Simulation summary

* CaCN$_{2}$ (R-3m): PET-OMat-S (machine-learned potential) mean lattice thermal conductivity at 300 K 12.31 W/(m K), lattice thermal conductivity across the c axis at 300 K 12.41 W/(m K), lattice thermal conductivity along the c axis at 300 K 12.11 W/(m K), mean lattice thermal conductivity at 300 K with a single isotope of each element 12.48 W/(m K)
* rosiaite-type PbSb$_{2}$O$_{6}$, +2% biaxial strain in the (0001) plane: PET-MAD-S 1.6 (machine-learned potential) mean lattice thermal conductivity at 300 K 4.573 W/(m K), lattice thermal conductivity across the c axis at 300 K 5.894 W/(m K), lattice thermal conductivity along the c axis at 300 K 1.932 W/(m K), mean lattice thermal conductivity at 300 K with a single isotope of each element 4.596 W/(m K)
* zinc-blende SiGe (F-43m): PET-OMat-S (machine-learned potential) mean lattice thermal conductivity at 300 K 112.8 W/(m K), mean lattice thermal conductivity at 300 K with a single isotope of each element 158.1 W/(m K)
* rutile-type SiO$_{2}$, -2% uniaxial strain along [110]: PET-MAD-S 1.6 (machine-learned potential) mean lattice thermal conductivity at 300 K 87.09 W/(m K), lattice thermal conductivity across the c axis at 300 K 73.88 W/(m K), lattice thermal conductivity along the c axis at 300 K 113.5 W/(m K), mean lattice thermal conductivity at 300 K with a single isotope of each element 89.11 W/(m K); vs experiment: unstrained SiO2 (P42/mnm): thermal conductivity 80 W/(m K) (single crystal, 295 K, time-domain thermoreflectance)